According to DFT (LDA), monoclinic VMnNP in Cc ((001) in-plane biaxial strain of +0.8%) has a mean atomic volume of 11 A^3/atom.

According to GFN1-xTB (tight binding), trigonal GaIn5N6 in P31m has a VRH shear modulus G of 31.82 GPa, a VRH-averaged elastic modulus E of 84.31 GPa, a single-crystal elastic constant C11 of 126.2 GPa, a single-crystal elastic constant C12 of 58.64 GPa, a single-crystal elastic constant C13 of 52.58 GPa and a single-crystal elastic constant C33 of 142.8 GPa.

According to PBE+U, orthorhombic Ni5NaF12 in Cmmm has a mean atomic volume of 12 A^3/atom.

According to DFT (LDA), tetragonal Ag2CaGeO4 in I-42m ([100] axis strained uniaxially by +1.6%) has a calculated band-gap energy of 0.3 eV.

At the PW91 level, PtPdNi2Ge4 in Pm shows a density of electronic states g(E) within roughly 0.2 eV on either side of the Fermi level of 0.306 states/eV per atom.

At the DFT-PBEsol level, ZrTi2N3 in I4/mmm (-4.5% uniaxial strain along [100]) shows a lattice parameter c of 13.07 Å, a crystallographic density Dx of 6.315 g/cm^3, a mean nearest-neighbour (NN) spacing of 2.081 Å, a distance from zirconium to the closest atom in its first coordination shell of 2.149 Å, a longest center-to-vertex distance in the Zr coordination polyhedron of 2.221 Å and an average transverse strain of 1.175 %.

At the DFT-r2SCAN level, hexagonal Co2FeK3F9 in P63/mmc shows a net spin moment of 0.7 μB per atom.

According to DFT-PBE, tetragonal AlCoLa2O6 in P4/mmm has a mean atomic volume of 11 A^3/atom.

At the DFT-PBEsol level, BaLiAgGeSe4 in I-4 (+2% uniaxial strain along [001]) shows a ΔE vs. the undeformed cell of 0.879 meV per atom and a longitudinal stress in uniaxial tension (+) or compression (−) of 0.544 GPa.

According to DFT-PBEsol, trigonal CuAuCo in P3m1 has a formation energy per atom of 0.2 eV/atom.

According to DFT-HSE06, orthorhombic CrW2S6O3 in Cmmm has a maximum spin magnetic moment on a single atom of 3.117 Bohr magnetons.

According to DFT-PBE, rhombohedral Bi2PdPtLa2 in R3m (remark: without LO-TO splitting) has a highest Γ-point phonon frequency of 138 cm⁻¹.

At the DFT-PBEsol level, a 2D sheet of TiWZr2Se8 shows a lattice constant a of 7.062 Å, a unit-cell parameter b of 12.25 Å, a mean nearest-neighbour (NN) spacing of 2.572 Å and a separation of the outermost nuclei along the surface normal of 3.295 Å.

According to DFT-PBEsol, cubic CsCl in F-43m has a static dielectric constant κ of 4. Measurements on CsCl (Pm-3m) find a static permittivity of 7.2.

At the DFT-PBEsol level, AlFeCo2 in P4/mmm shows a crystallographic density Dx of 7.491 g/cm^3, a mean nearest-neighbour (NN) spacing of 2.436 Å, a lattice constant a of 3.942 Å, a lattice parameter c of 2.863 Å and an average nearest-neighbor distance at the 8-coordinate Al site of 2.436 Å.

At the DFT (LDA) level, trigonal Al4In2NSb5 in P3m1 shows a mean atomic volume of 27 A^3/atom.

According to RPBE, hexagonal AgRu in P-6m2 has a net spin moment of 0.6 μB per atom.

According to DFT-PBEsol, rock salt HfC in Fm-3m ([001] axis strained uniaxially by -1%) has a lowest optical-branch frequency at the BZ center (negative for an imaginary mode) of 452.5 cm⁻¹.

At the DFT-PBE level, orthorhombic CoBaSO in Cmcm shows a density of electronic states g(E) within roughly 0.2 eV on either side of the Fermi level of 0.509 states/eV per atom, a spin polarization around the Fermi energy of -92.79 % and a maximum spin magnetic moment on a single atom of 2.211 Bohr magnetons. In experiments on CoBaSO (Cmcm), the ordered moment is 3.017 μB (orthorhombic, BaZnSO type, single crystal, for Co, 100 K, neutron Laue diffraction refinement).

According to DFT-PBEsol, cubic Al3Co in Pm-3m ([111] axis strained uniaxially by -1.2%) has a density of electronic states g(E) within roughly 0.2 eV on either side of the Fermi level of 0.371 states/eV per atom, a ΔE vs. the undeformed cell of 1.145 meV per atom and a longitudinal stress in uniaxial tension (+) or compression (−) of -2.308 GPa.

At the PET-OMat-S (machine-learned potential) level, MnSe in P63/mmc (at 4 GPa) (remark: not the ground state) shows a lowest optical-branch frequency at the BZ center (negative for an imaginary mode) of 149.0 cm⁻¹.

According to DFT-r2SCAN, MAX-phase AlTi2N (under biaxial strain of -3% in the (0001) plane, other dimensions fixed) has a calculated band-gap energy of 0.0 eV. When unstrained AlTi2N (MAX phase, P63/mmc) is measured, the band gap is 0 eV (a metal, no gap).

According to MACE-MPA-0 (machine-learned potential), tetragonal Al2AgCo in P4/mmm has a mean atomic volume of 14 A^3/atom.

According to DFT-r2SCAN, luzonite Ga0.75Al0.25As (at a pressure of 4 GPa) has a mean atomic volume of 22 A^3/atom.

At the DFT-PBE level, orthorhombic PdPtTi2Si2 in Pmn21 ((100) in-plane biaxial strain of +1%) shows a ΔE vs. the undeformed cell of 2.413 meV per atom and a mean in-plane stress (negative in compression) of 2.658 GPa.

According to DFT-PBEsol, cubic Ag2LiGe in Fm-3m has a bulk elastic modulus of 81 GPa.

According to DFT-PBEsol, tetragonal WSnTe8 in P422 has a formation energy per atom of 0.1 eV/atom.

At the MACE-MPA-0 (machine-learned potential) level, tetragonal ordered InAs0.5Sb0.5 in P-4m2 shows a mean atomic volume of 33 A^3/atom.

At the DFT-PBEsol level, Nd2V2O7 in Fd-3m shows a mean atomic volume of 12 A^3/atom.

According to GW (G0W0 from PBEsol), zinc-blende AlP in F-43m (+2.25% biaxial strain in the (001) plane) has a calculated band-gap energy of 2.1 eV. Experiment gives unstrained AlP (F-43m) a band gap of 2.43 eV.

At the GFN1-xTB (tight binding) level, GeSi3 in R3m (at 1.5 GPa) shows a calculated minimum direct energy gap of 0.950 eV.

At the DFT-PBEsol level, orthorhombic Mo2WSi6 in C222 (uniaxial ε_[100] = +2%, ε⊥ = 0) shows a mean nearest-neighbour (NN) spacing of 2.555 Å, a distance from silicon to the closest atom in its first coordination shell of 2.542 Å and a longest center-to-vertex distance in the Si coordination polyhedron of 2.712 Å.